DFT (r2SCAN) predicts that Hf2PdZn6 in No. 164 has a volume per atom of 15.7 Å³ per atom.
r2SCAN+U+rVV10 predicts that K2MnI4 in P21/m has a volume per atom of 41.0 Å³ per atom.
DFT (r2SCAN) gives Mg2NbPt3Sb3 in Cc a volume per atom of 20.7 Å³ per atom.
DFT (r2SCAN) predicts that F6KSe in No. 166 has a volume per atom of 14.8 Å³ per atom.
DFT (r2SCAN) predicts that PdPt6Ta2 in No. 12 has a volume per atom of 15.6 Å³ per atom.
DFT (r2SCAN) gives CaLa2RuY in No. 123 a volume per atom of 34.9 Å³ per atom.
r2SCAN+U predicts that CrGe2LiO6 pyroxene has a volume per atom of 10.8 Å³ per atom. As measured, it has a volume of 10.79 Å³/atom (295 K, diffraction).
DFT (r2SCAN) gives CuZnZr2 in No. 123 a volume per atom of 17.8 Å³ per atom.